Simulation summary

[r²SCAN+D3] cubic RhBi2 in Fm-3m: volume = 24 Å³ per atom; vs lab value: RhBi2 (P21/c): volume = 24.14 Å³/atom (diffraction)
[PBEsol] trigonal Li5Ga2Al2 in P-3m1, (0001)-oriented surface: work function = 2.7 eV
[r²SCAN] triclinic Rb5Ge2H4 in P-1: contrast of the reflectance between polarisations at 555 nm = 10 points
[HSE06] LaTa3O6 in P6322 (remark: without LO-TO splitting): highest zone-center phonon = 694 cm⁻¹
[Boltzmann equation in r²SCAN+rVV10] orthorhombic MgCdSb4 in F222, temperature: 300: mean lattice thermal conductivity at 300 K by the Boltzmann equation in r2SCAN = 1.78 W/(m K), lattice thermal conductivity in its worst direction at 300 K by the Boltzmann equation in r2SCAN = 1.52 W/(m K), ratio of the best direction's lattice thermal conductivity to the worst's at 300 K by the Boltzmann equation in r2SCAN = 1.46, mean width of the phonons, as a share of their frequency, at 300 K by the Boltzmann equation in r2SCAN = 1.58 %, share of the lattice thermal conductivity that is tunnelling between modes at 300 K by the Boltzmann equation in r2SCAN = 6.22 %
[r²SCAN+rVV10 with independent particles and HSE06's gap, at 589 nm] orthorhombic SrTb2S4 in Pnma (remark: 4f levels left out): birefringence at 589 nm, if that lies below the direct gap = 0.061, refractive index at 589 nm, if that lies below the direct gap = 2.49
[HSE06] LaCd2ZnP3 in Cmcm, temperature: 300: lattice thermal conductivity along c at 300 K by the Boltzmann equation in HSE06 = 1.56 W/(m K)
[r²SCAN] monoclinic yttrium tungstate (Y2W3O12) in P2_1/c: computed band gap = 4.5 eV
[r²SCAN] monoclinic RbIrNbO6 in P2, (110)-oriented surface: surface energy = 0.7 J/m²
[Meep, on r²SCAN with the gap of HSE06] rhombohedral BaY2ReIrH12 in R3m: wire-grid extinction ratio at 193 nm = 37.3 dB, wire-grid transmittance at 193 nm = 21 %
[r²SCAN] rhombohedral Zr6Ti2Re in R-3: formation energy = 0.0 eV per atom
[r²SCAN] VNiGa in F-43m: computed least direct gap = 0.60 eV
[r²SCAN+rVV10] trigonal SrZnSiS4 in P3_1: shear modulus = 27 GPa, Young's modulus = 67 GPa
[r²SCAN] orthorhombic GdAl(BO3)2 in Ibam (remark: the magnetic order is undecided): largest atomic moment = 6.91 μB, magnetisation = 0.00 T, lead of parallel spins over the best other order = 0.0 meV per magnetic atom
[HSE06] monoclinic InSbS4 in P2/m: computed least direct gap = 1.48 eV
[r²SCAN with independent particles and HSE06's gap, where absorption reaches 1 per μm] triclinic Mg2AsI6Br in P-1: photon energy at which absorption reaches 1 per μm = 3.37 eV
[HSE06] monoclinic CsCuPSe3 in P2_1/c: computed band gap = 2.4 eV
[r²SCAN] LiGaTi2O6 in P1: formation energy = -2.8 eV per atom
[r²SCAN] tetragonal LiCuMgGeTe4 in I-4: volume = 30 Å³ per atom
[r²SCAN] tetragonal TlZn2AuTe4 in I-42m: bulk modulus = 46 GPa
[r²SCAN] monoclinic Ti4Be5Si3 in Pm: volume = 12 Å³ per atom
[r²SCAN+rVV10] rhombohedral La3BiO2Se in R3m: volume = 25 Å³ per atom
[Boltzmann equation in PET-MAD, on a structure that the potential relaxed and DFT didn't] CsRbWO2F4 in Cm, temperature: 300: mean width of the phonons, as a share of their frequency, at 300 K by the Boltzmann equation in a learned potential = 9.90 %
[Boltzmann equation in r²SCAN] Mg7Ge2Bi2 in R-3m: share of the lattice thermal conductivity that is tunnelling between modes at 300 K by the Boltzmann equation in r2SCAN = 13.47 %, ratio of the best direction's lattice thermal conductivity to the worst's at 300 K by the Boltzmann equation in r2SCAN = 1.87, lattice thermal conductivity in its worst direction at 300 K by the Boltzmann equation in r2SCAN = 1.14 W/(m K), mean width of the phonons, as a share of their frequency, at 300 K by the Boltzmann equation in r2SCAN = 3.39 %, mean lattice thermal conductivity in r2SCAN at 300 K = 1.8 W/(m K)